hexagonal GdCu5: calculated and measured properties

Lattice constant a: expt.: 5.02 Å (CaCu5 type) | calculated: DFT-PBEsol 4.982 Å
Volume: expt.: 14.96 Å³/atom (diffraction); 14.93 Å³/atom (diffraction); 15.02 Å³/atom (diffraction) | calculated: SevenNet-l3i5 (machine-learned potential) 15.12 Å³/atom; SevenNet-0 (machine-learned potential) 15.13 Å³/atom; DFT-PBEsol 14.44 Å³/atom; DFT-r2SCAN 14.68 Å³/atom; DFT-PBE 15.22 Å³/atom; MACE-MPA-0 (machine-learned potential) 15.38 Å³/atom
Lattice constant c: expt.: 4.129 Å (X-ray diffraction) | calculated: DFT-PBEsol 4.023 Å